Within DD-RSH-CAM with spin-orbit coupling, β-Li2O3Sn is found to have a calculated E_g of 6.83 eV. Within r²SCANh, BiGa3Nb12O36 (space group Cm) is found to have a volume of 12.4 Å^3/atom. Within HSE06+D3, rhombohedral MoS2 is found to have a calculated minimum vertical gap between the valence and conduction bands of 2.35 eV, a bandgap calculated with spin–orbit coupling (SOC) of 1.21 eV, a density ρ of 5.34 g/cm³ and an energy relative to the most stable decomposition products of -259 meV atom⁻¹. In experiments on it, the density is 5.0098 g/cm³ (3R, single crystal). Within r²SCAN, Lu4N2S3 (space group C2/m) is found to have an enthalpy of formation of -2.20 eV atom⁻¹. The (001) surface of RhBiSb (space group P21/c) was studied in r²SCAN, where its WF equals 4.46 eV. Ac4GeTe3 (space group Cmmm) was studied in GGA-PBEsol, where its density ρ equals 7.94 g/cm³, its energy relative to the most stable decomposition products equals 4 meV atom⁻¹ and its DOS(E_F) equals 0.40 per eV per atom. CaO6V2 (space group C2/m) was studied in r²SCAN, where its enthalpy of formation equals -2.82 eV atom⁻¹. In experiments on it, the formation enthalpy is -2329 kJ/mol (298 K, Kubaschewski's thermochemical tables). the Co2FeSc (01-18) surface (space group R-3m) was studied in r²SCAN, where its WF equals 3.94 eV. Within HSE, F48Na8Ni8PbTl7 (space group P312) is found to have a density ρ of 5.15 g/cm³ and an energy relative to the most stable decomposition products of 28 meV atom⁻¹. Al4Co (space group Cmmm) was studied in MS2, where its volume equals 15.0 Å^3/atom. Within r²SCAN, Cu2Se3SiTeZn (space group P1) is found to have a density ρ of 5.41 g/cm³, an energy relative to the most stable decomposition products of 25 meV atom⁻¹ and an E_coh of 3.39 eV atom⁻¹. Within HSE, Mg2MnO6W (space group P21/c) is found to have a calculated minimum vertical gap between the valence and conduction bands of 2.70 eV. As3Se2Te (space group P-3m1) was studied in rev-vdW-DF2, where its volume equals 24.2 Å^3/atom. Within r²SCAN, the (11-21) surface of hexagonal YPdAl (space group P-62m) (remark: on the YPd side of (11−21), with the saddle 0.62 eV below the gas) is found to have a kinetic barrier to dissociative adsorption of H2S gas with the r2SCAN meta-GGA of 0.00 eV. Within r²SCAN, interstitial Mg in orthorhombic LaInO3 (space group Pnma) (remark: with the framework broken) is found to have a single-atom magnesium binding energy in the host of -2.69 eV. Within r²SCAN+U, AlCa3FeO12Si3 (space group Ia-3) is found to have a compression modulus of 163 GPa. α-Ti (spin-restricted) was studied in r²SCAN+rVV10, where its enthalpy of formation equals 0.02 eV atom⁻¹. Zn3BeO4 (space group I-42m) was studied in an optimally tuned hybrid (PBE-based, with a spin-orbit correction), where its min. direct gap minus E_g (optimally tuned hybrid DFT) equals 0.00 eV. the Al8In3MoSb12 (1-10) surface (space group P1) was studied in r²SCAN+rVV10, where its specific surface energy equals 0.73 J/m^2. Within r²SCAN+rVV10, the (101) surface of Bi4Ti3O12 (space group I4/mmm) (remark: a learned potential puts a cut that couldn't be used 0.13 J/m² lower; the crystal distorts in a learned potential) is found to have an electron affinity (semilocal DFT) of 3.41 eV and a semi-local DFT ionization potential (IP) of 5.46 eV. Within r²SCAN, Ga3Sc2Zn3 (space group Pmmm) is found to have an enthalpy of formation of -0.46 eV atom⁻¹. Within r²SCAN, B2 HfRu is found to have a volume of 16.9 Å^3/atom. In experiments on it, the volume is 16.90 Å³/atom (diffraction). Within r²SCAN, Zr2Si (space group I4/mcm) is found to have an enthalpy of formation of -0.83 eV atom⁻¹. Measurements on it find a formation enthalpy of -50 kcal/mol (CuAl2 type, 298 K). Within r²SCAN, Al48Ge11HfO96 (space group C2/m) is found to have a volume of 9.9 Å^3/atom. Co5Ti6 (space group Cmmm) was studied in r²SCAN, where its elongation of the equilibrium morphology equals 1.01, its ECS flatness equals 1.04, its area fraction of the dominant facet family in the Wulff shape equals 36 %, its weighted surface energy of the Wulff shape equals 2.17 J/m^2, its nanoparticle formation energy (size 5 nm) equals -0.029 eV atom⁻¹ and its equilibrium morphology sphericity equals 0.95. the BaHfN2 (001) surface (space group P4/nmm) was studied in r²SCAN, where its specific surface energy equals 0.57 J/m^2. Ge2O6Zr (space group P42/mnm) was studied in r²SCAN+rVV10, where its compression modulus equals 238 GPa. La2MgSb2 (space group I4/mmm) was studied in r²SCAN, where its compression modulus equals 54 GPa. the double perovskite La2O6TiZn (10-1) surface was studied in r²SCAN+rVV10, where its specific surface energy equals 1.44 J/m^2. Within r²SCAN+rVV10, GaSn2As (space group I-42d) is found to have a volume of 28.7 Å^3/atom. Within r²SCAN, In2NY6 (space group Fm-3m) is found to have an enthalpy of formation of -0.76 eV atom⁻¹. Within r²SCAN, the InOSr3 (100) surface (space group Pm-3m) is found to have a ΔE_ads of undissociated N2 at the r²SCAN level of -0.95 eV.